DFT results

| crystal | symmetry | system | theory | result | lab value |
|---|---|---|---|---|---|
| LaCo2SnSi | I4mm | - | mBEEF | calculated band gap 0.0 eV | - |
| Sr2PbO4-type dicadmium stannate | - | +1.2% shear strain between [001] and [010] | hybrid DFT (HSE06) | calculated Eg^dir 2.115 eV; energy difference ΔE with respect to the unstrained lattice 0.321 meV per atom; shear stress component 0.675 GPa | - |
| 4Hb-tantalum disulphide | - | +0.5% biaxial strain in the (0001) plane | HSE06+D3(BJ) | lowest zone-center optical phonon frequency (negative if imaginary) 25.98 1/cm | - |
| orthorhombic BaPtCdSn2 | Imm2 | - | DFT (PBEsol) | bulk modulus K 65 GPa | - |
| monoclinic ordered CaTiSn0.5Si0.5O5 | C2 | - | B3PW91 | calculated band gap 4.6 eV | - |
| 3C-SiC | F-43m | +1.5% biaxial strain in the (111) plane | DFT (PBEsol) | calculated band gap 1.1 eV | unstrained SiC (F-43m): band gap = 2.3 eV |
| rhombohedral CuGaW2O6 | R3 | - | DFT (r2SCAN) | lattice parameter along the a axis 4.848 Å; c lattice constant 15.38 Å; crystallographic density Dx 9.500 g/cm^3; average nearest-neighbor distance 1.962 Å; shortest W–X distance (X in the first shell) 2.036 Å; longest W bond length in the first coordination shell 2.088 Å | - |
| rhombohedral KRhSe2 | R-3m | - | DFT (PBEsol) | bulk modulus K 58 GPa | - |